Simulation summary

Task: estimate the PET-OMAD-S (machine-learned potential) result for ordered IrPTe$_{0.25}$Se$_{0.75}$ [R3, rhombohedral].
Answer: elastic constant C44 118.7 GPa, Poisson's ratio (Hill average) 0.249, longitudinal speed of sound in a polycrystal 5.490 km/s, transverse speed of sound in a polycrystal 3.173 km/s and elastic Debye temperature 409.6 K

Q: What does optB88-vdW give for TiTaNbIr [F$\bar{4}$3m, cubic]?
A: The lowest optical phonon at the zone centre (negative if imaginary) is 148.1 cm⁻¹.

Task: estimate the DFT (PBEsol) result for NbVWSi$_{6}$ [Fmm2, orthorhombic].
Answer: elastic Debye temperature 666.4 K

Task: estimate the r2SCAN meta-GGA result for Na$_{2}$SrOsO$_{6}$ [Fm$\bar{3}$m, cubic].
Answer: mean electron mass 0.81 m_e

Task: estimate the SevenNet-0 (machine-learned potential) result for ordered In$_{0.5}$Ga$_{0.5}$As$_{0.25}$Sb$_{0.75}$ [Pmm2, orthorhombic] (under biaxial strain of +1% in the (100) plane) (remark: without LO-TO splitting).
Answer: top optical phonon 196 cm-1

Q: What does HSE06 hybrid DFT give for LaFe$_{2}$Ge$_{2}$ [I4/mmm, tetragonal] (uniaxially strained by +1.6% along [100], zero transverse strain)?
A: The density of states within about 0.2 eV of the Fermi level is 0.324 states/eV per atom, the energy relative to the unstrained cell is 3.494 meV/atom and the uniaxial stress, positive in tension is 4.089 GPa.

Q: What does r2SCAN meta-GGA give for Sc$_{6}$RuP$_{2}$ [P$\bar{6}$2m, hexagonal]?
A: The energy of formation is -0.93 eV/atom.

Task: estimate the DFT (PBEsol) result for W$_{2}$CuRh [Pmm2, orthorhombic] (remark: without LO-TO splitting).
Answer: top optical phonon 234 cm-1

Q: What does DFT (PBEsol) give for L12 FePd$_{3}$ [Pm$\bar{3}$m, cubic] (under biaxial strain of +4.5% in the (110) plane) (remark: without LO-TO splitting)?
A: The top optical phonon is 240 cm-1.

Q: What does PET-OMat-S (machine-learned potential) give for VAs$_{2}$ [P6$_{4}$22, hexagonal] (remark: without LO-TO splitting)?
A: The top optical phonon is 204 cm-1.

Task: estimate the DFT (PBEsol) result for ZnSe [P6$_{4}$22, hexagonal].
Answer: highest zone-centre vibration of the computed cell 236.9 cm⁻¹

Task: estimate the r2SCAN meta-GGA result for ordered GeS$_{0.5}$Se$_{1.5}$ [C2, monoclinic].
Answer: calculated smallest direct gap 2.365 eV

Task: estimate the DFT (PBEsol) result for CaLiZrIn [F$\bar{4}$3m, cubic].
Answer: density of states within about 0.2 eV of the Fermi level 0.819 states/eV per atom, mean Fermi velocity 2.200 10⁵ m/s, shear modulus (Hill average) 32.17 GPa, Young's modulus (Hill average) 80.33 GPa, elastic constant C11 79.35 GPa and elastic constant C12 40.14 GPa

Task: estimate the DFT (PBEsol) result for Be$_{3}$ZnSe$_{4}$ [P$\bar{4}$3m, cubic] (under an applied pressure of 12 GPa).
Answer: volume 16.1 Å³/atom

Task: estimate the r2SCAN meta-GGA result for In$_{2}$AlBAs$_{4}$ [Amm2, orthorhombic].
Answer: longest distance from B to its first shell of neighbours 2.322 Å

Q: What does r2SCAN+D3(BJ)-ATM give for Rb$_{3}$LuCl$_{6}$ [R$\bar{3}$, rhombohedral]?
A: The static permittivity is 5.8.

Task: estimate the DFT-LDA result for ordered In$_{0.25}$Al$_{0.75}$P$_{0.5}$Sb$_{0.5}$ [C2, monoclinic].
Answer: volume 24.9 Å³/atom

Q: What does r2SCAN meta-GGA give for ordered MoGe$_{0.5}$Si$_{1.5}$ [P4/mmm, tetragonal]?
A: The calculated band gap is 0.00 eV.

Task: estimate the DFT (PBEsol) result for ordered Mg$_{0.2}$Cd$_{0.8}$O [I$\bar{4}$, tetragonal] (ε_[001] = -1.5%, uniaxial).
Answer: lowest optical phonon at the zone centre (negative if imaginary) 77.35 cm⁻¹

Task: estimate the HSE03+SOC result for LaRuGe [P6$_{3}$/mmc, hexagonal].
Answer: density of states within about 0.2 eV of the Fermi level 0.681 states/eV per atom

Task: estimate the DFT (PBEsol) result for L12 CrPt$_{3}$.
Answer: volume 14.4 Å³/atom
Experimentally, it has a volume of 14.52 Å³/atom (diffraction).

Q: What does r2SCAN meta-GGA give for Ca3Ta2O8 [C2/m]?
A: The density is 5.337 g/cm³.

Task: estimate the r2SCAN+D3(BJ)-ATM result for YCuOTe [P4/nmm, tetragonal] (remark: without LO-TO splitting).
Answer: top optical phonon 496 cm-1

Q: What does SevenNet-0 (machine-learned potential) give for RhPdAg4 [Pmmm]?
A: The shear modulus (Hill average) is 18.74 GPa, the Young's modulus (Hill average) is 53.04 GPa, the Poisson's ratio (Hill average) is 0.415, the longitudinal speed of sound in a polycrystal is 3.516 km/s, the transverse speed of sound in a polycrystal is 1.337 km/s and the elastic Debye temperature is 175.9 K.